Calculations on hexagonal KMo3S3 (P63/m, No. 176) (under biaxial strain of -1% in the (0001) plane) with DFT (PBE) yield an average volume per atom of 21.8 Å³/atom.
With PET-OMat-S (machine-learned potential), we obtain for orthorhombic TiMoN2 (Pmm2, No. 25) an average volume per atom of 9.9 Å³/atom.
With PBE+D3(BJ), we obtain for rhombohedral CdHgSe2 (R3m, No. 160) an average volume per atom of 29.0 Å³/atom.
With DFT (PBE), we obtain for hexagonal Pt2Si3 (P63/mmc, No. 194) (under biaxial strain of -2.25% in the (0001) plane) an average volume per atom of 15.8 Å³/atom.
With PET-OMAD-S (machine-learned potential), we obtain for monoclinic Mg3N2O8 (P21/c, No. 14) an average volume per atom of 10.5 Å³/atom.
With DFT (PBEsol), we obtain for orthorhombic V2ZrTiN4 (Pmm2, No. 25) an average volume per atom of 9.6 Å³/atom.
Calculations on orthorhombic In8P3As5 (Amm2, No. 38) with PET-OMat-S (machine-learned potential) yield an average volume per atom of 28.4 Å³/atom.
Calculations on Pd2SnGe (Pmn21) (-1% uniaxial strain along [100]) with r2SCAN meta-GGA yield an average volume per atom of 17.8 Å³/atom.
With SevenNet-l3i5 (machine-learned potential), we obtain for cubic Co3Te4 (Fd-3m, No. 227) an average volume per atom of 21.3 Å³/atom.
Calculations on trigonal MoSeTe (P3m1, No. 156) with DFT-LDA yield an average volume per atom of 21.5 Å³/atom.
With DFT (PBEsol), we obtain for CuAl2-type Ta2Ni (I4/mcm) an average volume per atom of 15.2 Å³/atom. Experiment gives it a volume of 15.55 Å³/atom (diffraction).
Calculations on monoclinic Cd2SeTe (C2, No. 5) with PET-OMAD-S (machine-learned potential) yield an average volume per atom of 31.1 Å³/atom.
Calculations on orthorhombic SnSi15 (Amm2, No. 38) with GFN1-xTB (tight binding) yield an average volume per atom of 22.5 Å³/atom.
Calculations on trigonal WMoS3Se (P3m1, No. 156) (-3.6% [0001] uniaxial strain) with PBE+D3(BJ) yield an average volume per atom of 17.3 Å³/atom.
With rev-vdW-DF2, we obtain for monoclinic SnGeSeTe (Pm, No. 6) (at 1.5 GPa) an average volume per atom of 26.6 Å³/atom.
With DFT (PBE), we obtain for monoclinic SnWO5 (Pm, No. 6) (-2.4% [001] uniaxial strain) an average volume per atom of 13.8 Å³/atom.